Calculated properties

Formula & Space group & Case & measured & Method & Remark & Result \\
\hline
L12 Ag3In & - & - & volume 17.79 Å³/atom (diffraction) & optB88-vdW & - & volume 19.1 Å³/atom \\
rhombohedral ordered K0.5Li0.5O4I & R-3m, rhombohedral & at p = 2.5 GPa & - & DFT-PBEsol & doubtful & hole effective mass mh* harmonically averaged over directions 2.404 m0 \\
Zn2CrNi3O8 & R-3m & - & - & PBE+U & - & formation energy per atom -1.51 eV/atom \\
ZrTa3Si4 & Pmm2 & - & - & DFT-PBEsol & - & N(E) within ~0.2 eV of EF 0.449 states/eV per atom \\
purple gold (AuAl2) & - & uniaxial strain ∥ [001]: -1.5% & - & PBEsol+SOC & - & N(E) within ~0.2 eV of EF 0.292 states/eV per atom; mean magnitude of the group velocity on the Fermi surface 10.27 10⁵ m/s \\
orthorhombic HfWSbP & Imm2, orthorhombic & (001) in-plane biaxial strain of +2.4%, no out-of-plane cell relaxation & - & DFT-PBE & - & total energy per atom referenced to zero strain 23.98 meV atom⁻¹; ⟨σ∥⟩ (tension positive) 8.068 GPa \\
monoclinic copper germanium selenide & Cm, monoclinic & - & Cu2GeSe3 (Cc): volume 21.48 Å³/atom (293 K, diffraction) & SevenNet-l3i5 (machine-learned potential) & - & volume 22.4 Å³/atom \\
trigonal HgBe3S3Se & P3m1, trigonal & - & - & HSE06@PBE & - & calculated band-gap energy 1.00 eV \\
CdI2-type magnesium bromide & P-3m1, trigonal & (0001) in-plane biaxial strain of +1%, no out-of-plane cell relaxation & - & PBE+D3(BJ) & - & nearest-neighbor distance averaged over all atoms 2.681 Å; shortest Br–neighbor distance in the first coordination shell 2.681 Å; distance from Br to its farthest first-shell neighbor 2.681 Å \\
monoclinic ordered GeS0.25Se0.5Te0.25 & Pm, monoclinic & uniaxial strain ∥ [001]: +1.5% & - & DFT (LDA) & - & electron band mass 0.23 m0 \\
trigonal Ge2InSbTe5 & P3m1, trigonal & uniaxial strain ∥ [1-100]: -3% & - & rVV10 & - & volume 31.2 Å³/atom \\
orthorhombic ordered Sn0.25Si0.25Ge0.5 & Pmm2, orthorhombic & -3% equibiaxial strain in (010) & - & GFN1-xTB (tight binding) & - & total energy per atom referenced to zero strain 12.80 meV atom⁻¹; ⟨σ∥⟩ (tension positive) -2.329 GPa \\
hcp thulium & P63/mmc, hexagonal & ε = -3% along [11-20], all other strain components zero & - & PET-OMat-S (machine-learned potential) & - & total energy per atom referenced to zero strain 6.184 meV atom⁻¹; σ_uniaxial (tensile > 0) -2.251 GPa \\
TaReS4 & P-6m2 & - & - & PBE+D3(BJ) & - & volume 17.9 Å³/atom \\
tetragonal Y2ScAlO6 & I4/m, tetragonal & - & - & DFT-r2SCAN & doubtful & hole effective mass mh* harmonically averaged over directions 1.096 m0 \\
tetragonal ordered Sc0.5In0.5N & P4/mmm, tetragonal & - & - & DFT-PBEsol & - & incompressibility 194 GPa \\
PdGe2 & Cmce & - & - & DFT-r2SCAN & - & N(E) within ~0.4 eV of EF 0.330 states/eV per atom \\
tetragonal Ag3Sn & I4/mmm, tetragonal & - & - & PET-OMat-S (machine-learned potential) & without LO-TO splitting & top zone-centre optical mode 134 cm⁻¹ \\
tetragonal HfTaC2 & P4/mmm, tetragonal & at the lattice parameters of TiTaC2 & - & PET-MAD-S 1.6 (machine-learned potential) & without LO-TO splitting & top zone-centre optical mode 702 cm⁻¹ \\
B2 MgSc & Pm-3m & +2% uniaxial strain along [110] & - & rVV10 & - & calculated band-gap energy 0.00 eV \\
SrBaRhO4 & I4mm & on the lattice of SrPbRhO4 & - & DFT-PBEsol & doubtful & N(E) within ~0.2 eV of EF 0.587 states/eV per atom; spin polarisation of the electronic states near the Fermi level -11.31 %; maximum local spin moment 0.230 μB \\
Cd3SSe2 & I-4m2 & - & - & DFT-PBEsol & - & elastic constant C33 67.08 GPa; elastic constant C44 23.08 GPa; Poisson's ratio (Voigt–Reuss–Hill average) 0.368; longitudinal sound speed in the polycrystalline material 3.772 km/s; isotropic aggregate VS 1.721 km/s; elastic Debye temperature θD 192.4 K \\
rhombohedral AgZrS2 & R3m, rhombohedral & - & - & PET-OMat-S (machine-learned potential) & doubtful: the cell is unstable against strain in DFT & elastic constant C11 113.4 GPa; elastic constant C12 54.52 GPa; elastic constant C13 57.83 GPa; elastic constant C33 101.7 GPa; elastic constant C44 -41.65 GPa \\
rhombohedral Ag2I3 & R-3c, rhombohedral & - & - & DFT-PBE & - & volume 33.9 Å³/atom \\